First-principles data

compound & symmetry & system & experimental value & method & remark & result \\
\hline
SnSbBr & P3m1 & on the lattice of SnAsBr & - & PBE+D3(BJ) & - & density of states within about 0.2 eV of the Fermi level 0.525 states/eV per atom; mean Fermi velocity 5.880 10⁵ m/s \\
PbSnCSe & R3m & at 2 GPa & - & HSE06 & - & theoretical band gap 0.7 eV \\
RbNb$_2$O$_5$ & Cmmm & -2.25% biaxial strain in the (001) plane & - & PET-MAD-S 1.6 (machine-learned potential) & - & energy relative to the unstrained cell 16.57 meV/atom; mean in-plane stress, positive in tension -9.700 GPa \\
K$_2$Y$_2$S$_3$O & Pm & - & - & r2SCAN & - & hole mass (harmonic mean over directions) 0.712 m_e \\
ordered Ta$_{0.5}$Nb$_{0.5}$MoS$_4$ & Pm & -1.2% uniaxial strain along [010] & - & r2SCAN+D3(BJ) & - & volume 18 Å³ per atom \\
thortveitite-type Cd$_2$As$_2$O$_7$ & - & - & a = 6.945, b = 9.037, c = 4.853 Å (X-ray diffraction, on the paper's own axes) & PBEsol & - & density 5.354 g/cm³; mean distance to the nearest neighbour 1.789 Å; lattice constant a 6.970 Å; lattice constant b 9.060 Å; lattice constant c 4.882 Å; β of the conventional cell 101.7 ° \\
Fe & I4/mmm & -1.5% biaxial strain in the (001) plane, other dimensions held & - & MACE-MPA-0 (machine-learned potential) & doubtful & energy relative to the unstrained cell 2.818 meV/atom; mean in-plane stress, positive in tension -3.523 GPa \\
CaPbTi$_2$O$_6$ & P4/mmm & at 2 GPa & - & r2SCAN & - & theoretical smallest direct gap 2.515 eV \\